Computed values

At the GFN1-xTB (tight binding) level, PtWS4 in R3m (remark: doubtful: it relaxed to a cell whose proportions differ from the given one's by over 8%) shows a DOS within ~0.2 eV of E_F of 0.562 states/eV per atom. According to DFT (r2SCAN), GaAl4P4As in R3m (at 2 GPa) has a lattice parameter along the a axis of 3.870 Å, a cell parameter along the c axis of 47.40 Å, a ρ of 3.051 g/cm³, an average nearest-neighbor distance of 2.359 Å, a distance from phosphorus to the closest atom in its first coordination shell of 2.351 Å and a longest P bond length in the first coordination shell of 2.364 Å. At the MS2 level, rhombohedral Ni3S2 (ε_[11-20] = -2.4%, uniaxial) shows a V/N of 12.9 A^3/atom. Experimentally, unstrained Ni3S2 (R32) has a volume of 13.60 Å³/atom (diffraction). At the DFT (LDA) level, Cd3MnO4 in Pm-3m (-4.5% uniaxial strain along [001]) shows a theoretical band-gap energy of 0.00 eV. At the HSE06@PBE level, InGaAlN3 in P3m1 (+2.4% uniaxial strain along [0001], other dimensions held) shows a theoretical band-gap energy of 1.72 eV. According to DFT-PBE, Zn3LiSbO6 in R-3c has a V/N of 12.3 A^3/atom. At the PBE+U level, ordered SrZr0.5Ti0.5O3 in P4/mmm shows a theoretical lowest direct band-gap energy E_dir of 2.572 eV. At the DFT-PBEsol level, MoVNb2Ta2N6 in P-6 shows a DOS within ~0.4 eV of E_F of 0.345 states/eV per atom. At the PBE+D3 level, β-quartz GeO2 shows a V/N of 16.7 A^3/atom. As measured, GeO2 (P42/mnm) has a volume of 9.20 Å³/atom (diffraction). According to revPBE, Au2Ni3Sn2 in C2/m (-1.5% uniaxial strain along [001]) has a DOS within ~0.2 eV of E_F of 0.703 states/eV per atom. According to DFT-PBEsol, ordered InGa0.5Al0.5O3 in R3 has a Hill-averaged shear modulus G_H of 82.68 GPa, a Young's modulus (Voigt–Reuss–Hill average) of 217.3 GPa, a C11 of 339.9 GPa, a C12 of 167.5 GPa and a C13 of 121.1 GPa. According to DFT-PBEsol, CaCO3 in Pnma ((001) biaxial strain, ε_∥ = +1.6%, ε_⊥ = 0) has an elastic strain energy of 3.127 meV atom⁻¹ and an average in-plane stress (tensile positive) of 2.753 GPa. According to DFT-PBEsol, ZnTi in R-3m has a theoretical band-gap energy of 0.00 eV. At the DFT-PBEsol level, CuPb2TeO6 in I4/m (-1% biaxial strain parallel to (001)) shows a V/N of 12.8 A^3/atom. According to DFT (LDA), ordered InSe0.75S0.25 in P3m1 has a C33 of 35.20 GPa and a C44 of 10.64 GPa. According to DFT (LDA), Cd6PbS7 in R3m has a theoretical lowest direct band-gap energy E_dir of 1.191 eV.